the Cu-Ag-In compound Cu2AgIn (Imm2, #44) was studied in r2SCAN, where its average volume per atom equals 15.4 A^3/atom.

ordered V2W0.5Mo2.5 (P4/mmm, #123) was studied in r2SCAN, where its average volume per atom equals 14.6 A^3/atom.

manganese iron sulfide (MnFe3S4) (P-43m, #215) was studied in r2SCAN, where its average volume per atom equals 19.9 A^3/atom.

the Sr-Ag-Ga compound SrAg3Ga2 (P6/mmm, #191) was studied in r2SCAN, where its average volume per atom equals 20.8 A^3/atom.

Within r2SCAN+U+rVV10, MoC4O4F6 (P-1, #2) is found to have an average volume per atom of 12.7 A^3/atom. In the lab, it shows a volume of 13.44 Å³/atom (173 K, diffraction).

the Y-Pd-Al compound Y2Pd2Al3 (C2/m, #12) was studied in r2SCAN, where its average volume per atom equals 19.4 A^3/atom.

Within r2SCAN, V13Mo2 (P-1) is found to have an average volume per atom of 13.7 A^3/atom.

Within r2SCAN+rVV10, Pb3O2(CO3) (Pnma, #62) is found to have an average volume per atom of 15.9 A^3/atom. Experimentally, it has a volume of 16.12 Å³/atom (diffraction).

Within r2SCAN+rVV10, ordered MoTe0.5Se1.5 (P-6m2, #187) is found to have an average volume per atom of 21.8 A^3/atom.

Within r2SCAN, Mn3CuAl4 (Pmmm) is found to have an average volume per atom of 13.5 A^3/atom.

Within r2SCAN, lithium lanthanum iridium germanide (LiLa2Ir4Ge3) (P-4m2, #115) is found to have an average volume per atom of 18.4 A^3/atom.

WNi12Al3 (P4/mmm) was studied in r2SCAN, where its average volume per atom equals 11.1 A^3/atom.